Calculated properties

| formula | symmetry | system | functional | volume [Å³/atom] | experiment |
|---|---|---|---|---|---|
| half-Heusler RuNbSb | F-43m | - | optB86b-vdW | 19.5 | - |
| SbO2 | Pna21 | - | r²SCAN+rVV10 | 12.8 | volume 12.90 Å³/atom (diffraction) |
| In2MnBaO5 | I4/mcm | - | r²SCAN | 13.1 | - |
| H30Si14C6O25 | P-6 | - | r²SCAN+rVV10 | 12.9 | - |
| TlCsF3 | I4/m | - | r²SCAN+rVV10 | 21.2 | - |
| CoNbO4 | C2/m | no spin | r²SCAN+U | 11.8 | CoNbO4 (C2/m): volume 11.76 Å³/atom (diffraction) |
| NaTl3Mo2O8 | P-3m1 | - | r²SCAN | 17.8 | - |
| HgLi2S2 | P-4m2 | - | r²SCAN | 19.7 | - |
| C15b Ni4MgCa | - | - | PBEsol | 13.7 | - |
| Ta2PdS6 | C2/m | - | PBEsol | 19.4 | volume 19.25 Å³/atom (diffraction) |
| Pt4Sb5As3 | R3 | - | r²SCAN | 21.1 | - |
| Ta3CuS6 | P6322 | - | r²SCAN | 17.8 | - |